CuNbO3 [P-1] | evGW@r2SCAN | computed maximum bandgap in the neighbourhood of the Fermi energy 2.386 eV | computed E_LUMO − E_HOMO 2.386 eV; vs measured: CuNbO3 (C2/m): band gap 1.89 eV (powder, diffuse reflectance)
strontium tin oxide [#74], Pd substitutional on Sn (Pd_Sn), on 1 of 6 sublattice sites | HSE06 hybrid DFT | computed maximum bandgap in the neighbourhood of the Fermi energy 3.030 eV | computed E_LUMO − E_HOMO 3.030 eV; vs measured: undoped SrSnO3 (Pnma): band gap 3.9 eV (powder, 295 K, UV-Vis-NIR reflectance)
dichlorobis(hydrazine)manganese(II) [#12], C substitutional on N (C_N), on 1 of 12 sublattice sites | SCAN+rVV10 | computed maximum bandgap in the neighbourhood of the Fermi energy 1.284 eV | computed E_LUMO − E_HOMO 1.284 eV
InAl2As3 [Cc], Ti substituting for Al (site 1 of 2), 1 in 12 | HSE06 hybrid DFT (remark: doubtful) | computed maximum bandgap in the neighbourhood of the Fermi energy 1.801 eV
cubic zinc telluride | r2SCAN+rVV10 | computed maximum bandgap in the neighbourhood of the Fermi energy 1.835 eV | computed E_LUMO − E_HOMO 1.835 eV; vs measured: band gap 2.2 eV (approximate)
TaGa2SbO8 [#65], neutral missing O atom (V_O) (next to 2 Ga and 1 Ta), cell size N_atoms = 24 | MGGAC | computed maximum bandgap in the neighbourhood of the Fermi energy 2.416 eV | computed E_LUMO − E_HOMO 0.000 eV
wolframite-type scandium orthotantalate, Au substitutional on Sc (Au_Sc), on 1 of 4 sublattice sites | DD-r2SCANH (remark: doubtful) | computed maximum bandgap in the neighbourhood of the Fermi energy 2.566 eV
ZnHgCd3S5 [#1], neutral missing Cd atom (V_Cd) (site 3 of 3), cell size N_atoms = 30 | HSE06 hybrid DFT (remark: doubtful: the run may have ended in a false, metastable or unconverged electronic or spin state) | computed maximum bandgap in the neighbourhood of the Fermi energy 1.833 eV | computed E_LUMO − E_HOMO 0.000 eV